DFT results

NbW3 (Fm-3m); vdW-DF2; V/N: 17.4 A^3/atom
tetragonal Al₂InNi₃ (P4/mmm); PBEsol; V/N: 12.8 A^3/atom
monoclinic Al₅Ni (C2/m); HSE12s; V/N: 14.7 A^3/atom
hexagonal Se₂Ti (P6₃mc); HSE06+D3(BJ); V/N: 20.6 A^3/atom [measured: Se2Ti (P-3m1): volume 21.60 Å³/atom (diffraction)]
orthorhombic Ge₄SiSn₅ (Imm2), pressure: 6 GPa; r2SCAN+SOC; V/N: 26.0 A^3/atom
rhombohedral Cd₃S₃TeZn (R3m); r2SCAN; V/N: 26.0 A^3/atom
HfAgGa (P-6m2); PBEsol+SOC; V/N: 17.4 A^3/atom
rhombohedral CMgN₂ (R3̄m), pressure: 4 GPa; r2SCAN; V/N: 10.4 A^3/atom
trigonal As₆C₆Mn₂Os (P3̄1m); PBEsol; V/N: 20.0 A^3/atom
orthorhombic Al₃PtTiW (Amm2), ε_[010] = -2%, uniaxial; r2SCAN+SOC; V/N: 15.0 A^3/atom
Zr2InN (P63/mmc), +1.5% biaxial strain in the (0001) plane; OFR2; V/N: 17.5 A^3/atom
tetragonal HfMgN₂ (I4₁/amd); HSE06; V/N: 11.0 A^3/atom
B2 RhAl (Pm-3m), +1% uniaxial strain along [110]; vdW-DF-cx; V/N: 13.4 A^3/atom
monoclinic C₂I₄S₂ (P2₁/c); LDA; V/N: 28.2 A^3/atom
cubic BaZn (Pm3̄m); r2SCAN; V/N: 34.1 A^3/atom
orthorhombic IrNbTa₂ (Ama2); PBEsol; V/N: 16.7 A^3/atom
orthorhombic CdMgSe₂ (Pmc2₁); PBEsol; V/N: 27.2 A^3/atom
tetragonal CGeSiSn (P4̄m2); LDA; V/N: 17.4 A^3/atom
hexagonal InZr₃ (P6₃/mmc); HSE06; V/N: 22.4 A^3/atom [measured: InZr3 (Pm-3m): volume 22.18 Å³/atom (diffraction)]
tetragonal AlHf₂ (I4/mcm); r2SCAN+SOC; V/N: 20.2 A^3/atom
α-FSY (P4/nmm); PBEsol; V/N: 15.8 A^3/atom [measured: FSY (P63/mmc): volume 19.88 Å³/atom (diffraction)]
orthorhombic CaCu (Cmcm); r2SCAN+SOC; V/N: 23.6 A^3/atom
tetragonal Cu₂Ni₂Sn (I4mm); PBEsol; V/N: 12.8 A^3/atom
Ga3Al5P8 (P3m1); PBEsol; V/N: 20.3 A^3/atom
CoPdNi4 (Cmmm), +0.75% biaxial strain in the (001) plane; r2SCAN; V/N: 11.4 A^3/atom
trigonal H₂Mg₂O₃ (P3̄m1); HSE06+D3; V/N: 8.3 A^3/atom
cubic AgLu₂Sn (Fm3̄m); PBEsol; V/N: 22.7 A^3/atom
cubic AlCuLiSc (F4̄3m); rev-vdW-DF2; V/N: 15.2 A^3/atom
rhombohedral Hf₂PtTa₃ (R3̄m); PET-OMat-S (machine-learned potential); V/N: 19.4 A^3/atom
monoclinic HfNb₇Ta (Cm); PET-OMat-S (machine-learned potential); V/N: 18.7 A^3/atom
triclinic Cu₂GeSe₂Te₂Zn (P1); TPSSh; V/N: 24.4 A^3/atom
tetragonal HfNi₂Si₂ (I4/mmm), ε_[001] = -1%, uniaxial; r2SCAN; V/N: 13.3 A^3/atom